Calculated properties

## (111)-oriented cubic PdSe2 surface (space group Pa-3, #205), 3.6 Å film
r²SCAN results
WF: 5.29 eV
experiment: PdSe2 (puckered pentagonal layered, Pbca): work function = 4.88 eV (film, 20 layers, Kelvin probe force microscopy)

## (11-20)-oriented hcp Ir surface, 6.9 Å film
GGA-PBE results
WF: 4.93 eV
experiment: Ir (fcc, Fm-3m): work function = 5.3 eV (polycrystal)

## Ti2GaAl (space group Pmmm), (110) surface, 9.3 Å film
LDA results
WF: 4.52 eV

## (100)-oriented tetragonal MoGeSi surface (space group I4mm, #107), 6.6 Å film
GGA-PBE results
WF: 4.62 eV

## (111)-oriented cubic Cu3Ni surface (space group Pm-3m, #221), 6.1 Å film
r²SCAN results
WF: 4.97 eV

## (10-10)-oriented hexagonal HfN surface (space group P6_3/mmc, #194), 8.1 Å film
GGA-PBE results
WF: 3.79 eV
experiment: HfN (Fm-3m): work function = 3.7 eV

## (110)-oriented cubic Pd surface (space group Fm-3m, #225), 11.0 Å film
r²SCAN results
WF: 4.74 eV
experiment: work function = 5.2 eV (single crystal, (110) face, photoemission)

## (11-20)-oriented hexagonal Co2AsI surface (space group P-6m2, #187), 9.0 Å film
r²SCAN results
WF: 4.65 eV

## ZnGa2S4, Al-on-Zn substitution (Al_Zn) in a sheet, 1 in 4
PBE+D3 results
WF: 3.44 eV

## (110)-oriented fcc Ca surface (space group Fm-3m, #225), 13.5 Å film
GGA-PBEsol results
WF: 2.83 eV
experiment: Ca (Fm-3m): work function = 2.87 eV (photoelectric)

## (111)-oriented cubic LiCd surface (space group Fd-3m, #227), 11.2 Å film
BLYP results
WF: 2.68 eV

## TaNbTe8 (space group P422), (100) surface, 19.4 Å film
LDA results
WF: 4.87 eV

## Ca2P (space group R-3m), (10-11) surface, 7.1 Å film
r²SCAN results
WF: 2.71 eV

## Fe3Ni2, (110)-oriented slab, about 8 Å thick ({321} on the underlying cubic axes)
GGA-PBE results
WF: 4.37 eV

## (010)-oriented orthorhombic ordered Hf0.5Ti0.5Si surface (space group Pmc2_1, #26), 10.2 Å film
LDA results
WF: 4.16 eV

## CeTe, (001)-oriented slab, about 12 Å thick
GGA-PBEsol results
WF: 3.12 eV

## (001)-oriented cubic In surface (space group Im-3m, #229), 5.7 Å film
r²SCAN results
WF: 4.16 eV
experiment: In (tetragonal, In type, I4/mmm): work function = 4.08 eV

## Be (space group P63/mmc), (11-20) surface, 10.2 Å film
r²SCAN results
WF: 3.99 eV
experiment: Be (P63/mmc): work function = 4.98 eV

## VCl3, 2D sheet
GGA-PBEsol results
WF: 5.71 eV

## (11-20)-oriented rhombohedral Al2CS surface (space group R3m, #160), 8.5 Å film
GGA-PBE results
WF: 3.98 eV

## ScInN2 (space group C2/m), (010) surface, 4.9 Å film
GGA-PBEsol results
WF: 4.14 eV

## In2SbI, Se-on-I substitution (Se_I) in a sheet, 25% Se
GGA-PBEsol results
remark: doubtful
WF: 4.47 eV

## (110)-oriented orthorhombic MnCoB4 surface (space group Pmm2, #25), 9.4 Å film
GGA-PBE results
remark: doubtful
WF: 5.16 eV

## (010)-oriented orthorhombic Ni2GaAs surface (space group Pmc2_1, #26), 5.8 Å film
GGA-PBE results
WF: 4.65 eV